Simulation summary

Task: estimate the HSEsol result for FeCuS3 in R-3.
Answer: computed band gap 0.00 eV

Task: estimate the HSEsol result for ordered In0.25Ga0.5Al0.25Sb in P-42m.
Answer: computed band gap 0.84 eV

Q: What does GGA-PBEsol give for Li2TaO3 in C2/m (Imm2 ordering)?
A: The computed band gap is 0.00 eV.

Task: estimate the GGA-PBEsol result for BaSr2MgAs2O in I4mm (on the lattice of BaSr2MgSb2O).
Answer: computed band gap 0.35 eV

Task: estimate the HISS result for Fe7Ni3 in C2/m (ε_[001] = -1%, uniaxial).
Answer: computed band gap 0.00 eV

Q: What does HSEsol give for NiO in Fm-3m (+1.6% biaxial strain in the (001) plane, other dimensions held) (remark: not the ground state)?
A: The computed band gap is 2.82 eV.
Experimentally, unstrained NiO (rock salt, Fm-3m) has a band gap of 3.7 eV.

Task: estimate the HSE result for Pt2Ga in P6_3/mmc (in the unit cell of Pt2Al).
Answer: computed band gap 0.00 eV

Q: What does HSE give for Ba3Sr2CaPd3Ag3 in C2 ((100) plane strained biaxially by -2%)?
A: The computed band gap is 0.00 eV.

Task: estimate the DD-r²SCANH result for Tl2PdHg2Cl8 in C2/m.
Answer: computed band gap 3.79 eV

Task: estimate the BLYP result for W in I4/mmm.
Answer: computed band gap 0.00 eV
In experiments on W (phase not stated), the band gap is 0 eV (a metal, no gap).

Q: What does LDA give for 4H-Ag in P6_3/mmc (ε_[11-20] = -1%, uniaxial)?
A: The computed band gap is 0.00 eV.
In experiments on unstrained Ag (Fm-3m), the band gap is 0 eV (a metal, no gap).

Task: estimate the HSE06+D3(BJ) result for Te in P2_12_12_1.
Answer: computed band gap 0.00 eV
Measurements on Te (P3121) find a band gap of 0.33 eV (298 K).

Q: What does HISS+SOC give for Y3Sc3Al2N8 in R3m?
A: The computed band gap is 1.58 eV.

Task: estimate the HSE result for Pt4Ag3 in I4/mmm.
Answer: computed band gap 0.00 eV

Task: estimate the HSE result for In4NPAs2 in P3m1 (at a pressure of 2 GPa).
Answer: computed band gap 0.00 eV

Q: What does HSE give for ordered MgGa0.5Al1.5O4 in R3m ((10-10) plane strained biaxially by +2.4%)?
A: The computed band gap is 4.98 eV.

Q: What does HSE give for CrMoPAs3 in Cm?
A: The computed band gap is 0.00 eV.

Task: estimate the LDA result for Ba2TlPCl2 in P-6m2.
Answer: computed band gap 0.52 eV

Q: What does DSH give for LaLiCdAs2 in P3m1 (-0.75% biaxial strain in the (0001) plane)?
A: The computed band gap is 1.09 eV.

Q: What does r²SCAN-L give for Na4Y2ScInS8 in C2/m?
A: The computed band gap is 1.53 eV.

Q: What does HSE give for stannite Cu2CdGeTe4 (applied [110]–[001] shear of +4.5%)?
A: The computed band gap is 0.64 eV.

Task: estimate the r²SCAN result for Ca2Co3Cd in R-3m (spins parallel).
Answer: computed band gap 0.00 eV

Q: What does BLYP give for AgCd2GaO4 in C2?
A: The computed band gap is 0.00 eV.

Q: What does HSE give for InYTe2 in P4/mmm?
A: The computed band gap is 0.00 eV.

Q: What does HSE give for Al5PtNi2 in I4/mmm (in the unit cell of Fe5PtNi2)?
A: The computed band gap is 0.00 eV.

Task: estimate the GW (G₀W₀@HSE06) result for InAl5As5Sb in Cm (in the unit cell of InAl5P5Sb).
Answer: computed band gap 1.63 eV

Q: What does HSE give for CuSbSn in R-3m?
A: The computed band gap is 0.00 eV.

Task: estimate the r²SCAN+rVV10 result for Mg3Hg3Se4Te2 in P3m1 (at a pressure of 3 GPa) (remark: doubtful: the gap is so narrow that the bands may be crossed or inverted).
Answer: computed band gap 0.02 eV

Task: estimate the r²SCAN result for BaNb2O6 in Pmma ((001) plane strained biaxially by +1.2%).
Answer: computed band gap 2.30 eV
Experiment gives unstrained BaNb2O6 (C2221) a band gap of 3.84 eV (powder, diffuse reflectance).

Task: estimate the HSE result for β′-TaRu (+1% (100) biaxial strain, out-of-plane dimension fixed).
Answer: computed band gap 0.00 eV

Task: estimate the HSE result for CdZn2BiSb in P-3m1 (-1.5% (0001) biaxial strain, out-of-plane dimension fixed).
Answer: computed band gap 0.00 eV

Task: estimate the MS1 result for PtNi6Au in P4/mmm.
Answer: computed band gap 0.00 eV